First-principles data

NiRuGe2 (#11), biaxial ε∥ = -1.2%, (001) plane; PET-MAD-S 1.6 (machine-learned potential); cell volume per atom 13.9 Å³/atom
TiTaC2 (R-3m), +1% uniaxial strain along [0001]; DFT-PBEsol; mean strain normal to the load axis -0.229 %
NbTaSi4 (#3), under +2.25% shear between [001] and [100]; DFT-r2SCAN; mean density of states in a window of roughly ±0.4 eV centred on EF 0.282 states/eV per atom; ΔE vs. the undeformed cell 3.465 meV/atom; shear stress 3.397 GPa
Mn2PCl (#8); DFT-PBE; net spin moment 0.00 μ_B/atom
InSc7N8 (#12), biaxial ε∥ = +0.5%, (010) plane; PET-MAD-S 1.6 (machine-learned potential); cell volume per atom 11.5 Å³/atom
HfSi2O6 (#21); HSEsol; calculated energy gap 6.55 eV
germanium monosulfide (GeS), 2D slab; DFT (LDA); hole effective mass (harmonic mean over directions) 0.181 m0
VIn2Ga (P42/mnm); DFT-PBE; E_form 0.03 eV per atom
Ta2SrBa3O9 (#164), biaxial ε∥ = -1.5%, (0001) plane; MACE-MPA-0 (machine-learned potential); cell volume per atom 15.9 Å³/atom; vs experiment: unstrained Ta2SrBa3O9 (P63/mmc): volume = 16.34 Å³/atom (diffraction)
SiO2 (P6222), at 4 GPa; DFT-r2SCAN; a-axis lattice constant 5.009 angstrom; unit-cell parameter c 5.514 angstrom; mass density 2.498 g/cm3; average distance from each atom to its closest neighbor 1.599 angstrom; vs experiment: SiO2 (β-quartz, P6222) at ambient pressure: a = 5.02, c = 5.48 Å, density = 2.533 g/cm³
InSc4N5 (I4/m); DFT-PBEsol (remark: without LO-TO splitting); highest phonon wavenumber at q = 0 (without LO–TO splitting) 549 cm^-1
dhcp aluminum, initial space group P63/mmc; DFT-PBE; mean density of states in a window of roughly ±0.2 eV centred on EF 0.411 states/eV per atom; isotropic shear modulus μ (Hill approximation) 27.71 GPa; E_VRH 74.27 GPa; E − E_fcc 14.13 meV/atom; vs experiment: Al (Fm-3m): shear modulus = 25 GPa (approximate), Young's modulus = 70 GPa (bulk)